Simulation summary

Within HSE06@PBE, Te5Se (100) in P2 (5.8 Å thin film) is found to have a computed band gap Eg of 1.10 eV.
NbW2 (010) in Fmmm (11.4 Å thin film) was studied in PBE+SOC, where its computed band gap Eg equals 0.00 eV.
Within DFT-HSE06, a free-standing 2D crystal of BiNbS2Se2 in Pm (3L) is found to have a computed band gap Eg of 0.47 eV.
A free-standing 2D crystal of Al2TeSe in R3m (4L) was studied in DFT-HSE06 (remark: doubtful: the run may have ended in a false, metastable or unconverged electronic or spin state), where its computed band gap Eg equals 1.54 eV.
A free-standing 2D crystal of NbSTe in R3m (2L) was studied in DFT-PBEsol, where its computed band gap Eg equals 0.00 eV.
Within HSE06@PBE, SiSn (11-20) in P6_3mc (H-terminated 6.3 Å slab) is found to have a computed band gap Eg of 2.57 eV.
Within PBE+D3, GaAl3N4 in P-43m is found to have a computed band gap Eg of 3.46 eV. In experiments on Al0.75Ga0.25N (alloy, wurtzite, P63mc), the band gap is 5.25 eV (film, 300 K, deep-UV photoluminescence).
InAl4As4Sb in Imm2 was studied in DFT (LDA), where its computed band gap Eg equals 0.87 eV.
Within DFT-PBE, Pt2GaSb (100) in Pmn2_1 (7.6 Å thin film) is found to have a computed band gap Eg of 0.00 eV.
Within DFT-PBEsol, a (110)-oriented film of Al2Cu (approximately 12 Å thick, with Pt on the outermost Al sites) is found to have a computed band gap Eg of 0.00 eV.
In2PAs in R3m was studied in r2SCAN+D4, where its computed band gap Eg equals 0.51 eV.
Ba4HgCdSn2 (10-10) in R-3m (3.5 Å thin film) was studied in DFT-PBE, where its computed band gap Eg equals 0.00 eV.